Computed values

r2SCAN gives Mg₅STe₄ (I-4, No. 82) a frequency of the lowest Γ-point optical mode (negative values denote imaginary frequencies) of 66.05 cm-1, a mean high-frequency relative permittivity of 4.820, a polarization-averaged long-wavelength refractive index of 2.196 and an extraordinary minus ordinary refractive index of -0.003. PBEsol predicts that NbAsP (C2/m) (+3.6% shear strain between [001] and [010]) has a frequency of the lowest Γ-point optical mode (negative values denote imaginary frequencies) of 139.6 cm-1. Experimentally, InCuSe2 (I-42d) has a thermal conductivity of 4.6 W/(m K) (300 K), a thermal conductivity of 3.7 W/(m K) (chalcopyrite, 300 K) and a thermal conductivity of 0.086 W/(cm K), or 8.6 W/(m K) (273 K). r2SCAN predicts that chalcopyrite InCuSe₂ has a frequency of the lowest Γ-point optical mode (negative values denote imaginary frequencies) of 57.93 cm-1, a lattice thermal conductivity at 300 K, averaged over x, y and z of 7.769 W/(m·K), a lattice contribution to the thermal conductivity normal to the c axis at 300 K of 7.744 W/(m·K), a κL,c(300 K) of 7.821 W/(m·K) and an average κL at 300 K (isotopically pure) of 7.812 W/(m·K). r2SCAN gives Ge2Sn2SSe3 (Pmm2) a frequency of the lowest Γ-point optical mode (negative values denote imaginary frequencies) of -83.88 cm-1. SevenNet-l3i5 (machine-learned potential) gives SnGe4SSe4 (R3m) (-1% uniaxial strain along [0001]) a frequency of the lowest Γ-point optical mode (negative values denote imaginary frequencies) of 32.13 cm-1. PBEsol gives ScVO₄ (scandium vanadium oxide) (Cmcm, No. 63) a frequency of the lowest Γ-point optical mode (negative values denote imaginary frequencies) of 131.1 cm-1, a mean high-frequency relative permittivity of 4.507, a lattice thermal conductivity at 300 K, averaged over x, y and z of 8.575 W/(m·K), an average κL at 300 K (isotopically pure) of 8.584 W/(m·K) and a polarization-averaged long-wavelength refractive index of 2.123. PET-MAD-S 1.6 (machine-learned potential) gives BaSrAg2P2 (P-3m1) (-1.2% biaxial strain in the (0001) plane) a frequency of the lowest Γ-point optical mode (negative values denote imaginary frequencies) of 77.07 cm-1. Measurements on MgZn2Se3 (alloy, P63mc) find a thermal conductivity of 2.287 W/(m K) (295 K, photopyroelectric calorimetry). PET-OMAD-S (machine-learned potential) gives MgZn₂Se₃ (magnesium zinc selenide) (P-4m2, No. 115) a frequency of the lowest Γ-point optical mode (negative values denote imaginary frequencies) of 40.03 cm-1, a lattice thermal conductivity at 300 K, averaged over x, y and z of 10.57 W/(m·K), a lattice contribution to the thermal conductivity normal to the c axis at 300 K of 11.66 W/(m·K), a κL,c(300 K) of 8.392 W/(m·K) and an average κL at 300 K (isotopically pure) of 11.00 W/(m·K). PET-OMat-S (machine-learned potential) gives Ca3Fe2PbO9 (P-3m1) (remark: doubtful: it relaxed to a cell whose proportions differ from the given one's by over 8%) a frequency of the lowest Γ-point optical mode (negative values denote imaginary frequencies) of -197.3 cm-1. PET-OMAD-S (machine-learned potential) gives delta′-Ti₂N (biaxially strained by -2% in the (100) plane) a frequency of the lowest Γ-point optical mode (negative values denote imaginary frequencies) of 211.7 cm-1. LDA gives CsPdI₃ (cesium palladium iodide) (C2/m, No. 12) a frequency of the lowest Γ-point optical mode (negative values denote imaginary frequencies) of 25.33 cm-1. PBEsol predicts that Ga2AlP2As (Cm) (+0.8% uniaxial strain along [100]) has a frequency of the lowest Γ-point optical mode (negative values denote imaginary frequencies) of 64.05 cm-1. PBEsol gives NaCoF₆ (sodium cobalt fluoride) (R-3, No. 148) (fixed NaIrF₆ cell) (remark: doubtful: it relaxed to a cell whose proportions differ from the given one's by over 8%) a frequency of the lowest Γ-point optical mode (negative values denote imaginary frequencies) of 35.82 cm-1. HSE06 gives GdSnS (gadolinium tin sulfide) (P4/nmm, No. 129) a frequency of the lowest Γ-point optical mode (negative values denote imaginary frequencies) of -39.35 cm-1. PBEsol predicts that Mg₂STe (P3m1, No. 156) (-3% [0001] uniaxial strain) has a frequency of the lowest Γ-point optical mode (negative values denote imaginary frequencies) of 28.07 cm-1. WC predicts that TaIrSi (F-43m) has a frequency of the lowest Γ-point optical mode (negative values denote imaginary frequencies) of 200.1 cm-1. r2SCAN predicts that ZrSrSi₂O₇ (C2, No. 5) (biaxially strained by -1% in the (001) plane) has a frequency of the lowest Γ-point optical mode (negative values denote imaginary frequencies) of 60.41 cm-1, a mean high-frequency relative permittivity of 3.193 and a polarization-averaged long-wavelength refractive index of 1.787. PBEsol+D3 gives NaAgGa2S4 (I-4) a frequency of the lowest Γ-point optical mode (negative values denote imaginary frequencies) of 44.87 cm-1. PBEsol gives intermetallic Sc₄HfTiIr₆ (C2/m, No. 12) (biaxially strained by -1% in the (100) plane) a frequency of the lowest Γ-point optical mode (negative values denote imaginary frequencies) of 71.41 cm-1. PBEsol gives GaMo₂C MAX phase (P6₃/mmc, No. 194) a frequency of the lowest Γ-point optical mode (negative values denote imaginary frequencies) of 80.83 cm-1. PBE0 gives K2CdCl2Br2 (I4/mmm) (on the lattice of Rb2CdCl2Br2) a frequency of the lowest Γ-point optical mode (negative values denote imaginary frequencies) of 24.94 cm-1. r2SCAN gives Cs2NaAlH6 (Fm-3m) a frequency of the lowest Γ-point optical mode (negative values denote imaginary frequencies) of 80.26 cm-1, a mean high-frequency relative permittivity of 3.419, a polarization-averaged long-wavelength refractive index of 1.849 and an extraordinary minus ordinary refractive index of 0.000. PET-MAD-S 1.6 (machine-learned potential) gives TlZnRhI₆ (thallium zinc rhodium iodide) (P312, No. 149) a frequency of the lowest Γ-point optical mode (negative values denote imaginary frequencies) of 22.05 cm-1. Stillinger-Weber (force field) gives Cd3HgS2Se2 (R3m) (+1.12% shear strain between [0001] and [11-20]) a frequency of the lowest Γ-point optical mode (negative values denote imaginary frequencies) of 44.09 cm-1.